Experiment gives NpOS (P4/nmm) a = 3.824, c = 6.654 Å (tetragonal). GGA-PBEsol predicts that NpOS (P4/nmm) has a unit cell dimension a of 3.742 Å and a unit-cell edge length c of 6.600 Å.

WC gives the (100) surface of Ba₂PtPd (P2₁/m, no. 11) (t_film = 5.7 Å) a calculated VBM–CBM gap of 0.0 eV.

r²SCAN gives a neutral Pt interstitial in La2Pt3NiAl4 (P-4m2) (30-atom cell, from the pure elements) an E_f of -0.9 eV.

AM05 gives a Si-on-Ga substitution (Si_Ga) in Ir₃Ga₂Al (P4/mmm, no. 123) (1 in every 8 substituted) (remark: doubtful: it includes the strain energy of another functional's geometry) a substitution energy of -0.1 eV.

r²SCAN gives a Hf-on-Mn substitution (Hf_Mn) in MnAl (manganese aluminum) (Pm3̄m, no. 221) (1 in every 16 substituted) a unit cell dimension a of 3.061 Å, a mean distance between the dopant and its 8 nearest neighbours of 2.751 Å and a relative change in mean atomic volume of 3.026 %.

Experiment gives Ba3LaRu2O9 (P63/mmc) an ordered moment of 1.4 μB (6-layer polytype, for Ru, 1.6 K, neutron powder diffraction). r²SCAN gives Ba₃LaRu₂O₉ (P6₃/mmc, no. 194) a largest atomic spin magnetic moment of 0.885 μB.

HSEsol predicts that the (001) surface of Pd8InSn2 (Immm) (18.2 Å film) (remark: doubtful: it includes the strain energy of another functional's geometry) has a γ_surf of 1.6 J m-2.

r²SCAN predicts that CsAsF₄ (cesium tetrafluoroarsenate(III)) (C2, no. 5) has a median optical transition energy of 12.53 eV.

HSE gives a neutral Cu-on-La antisite defect (Cu_La) (12-fold site) in La₃PdCu₃ (Imm2, no. 44) (35-atom supercell, referenced to the pure elements) (remark: doubtful: it includes the strain energy of another functional's geometry) an E_f of 2.8 eV.

HLE17 predicts that the (112̄0) surface of Ti₂V₂C₃N (R3̄m, no. 166) (t_film = 7.4 Å) has a calculated VBM–CBM gap of 0.0 eV.

HSE predicts that the (010) surface of Sr2YSbO6 (P21/c) (8.8 Å film) has an average nearest-neighbor distance ⟨d_NN⟩ of 2.071 Å, a height difference between the highest and lowest nuclei in the film of 7.828 Å and a min. internuclear distance of 1.893 Å.

r2SCAN+SOC gives a Cd-on-In substitution (Cd_In) (10-fold site) in BaRh₂In₉ (P6/mmm, no. 191) (1 in every 18 substituted) a DOS near E_F (about ±0.4 eV) of 0.239 states/eV per atom.

r²SCAN predicts that a Mo-on-Mg substitution (Mo_Mg) in ringwoodite (magnesium orthosilicate) (1 in every 16 substituted) has a net spin magnetisation per cell of 2 μB and a largest atomic spin magnetic moment of 1.331 μB.

HSE gives NbAsSe (Immm, no. 71) a mean atomic volume of 19 Å³ per atom.

GGA-PBEsol predicts that the (001) surface of TiAl (titanium aluminide) (I4₁/amd, no. 141) (t_film = 8.7 Å) has a γ_surf of 1.8 J m-2.

r2SCAN+D3(BJ) predicts that C substituting for S (site 4 of 4) in Ta2CuS4 (P3m1) (1 in 16) has a unit cell dimension a of 3.339 Å, a unit-cell edge length c of 12.56 Å, a mean distance between the dopant and the closest atom of 1.922 Å and a relative change in mean atomic volume of -0.892 %.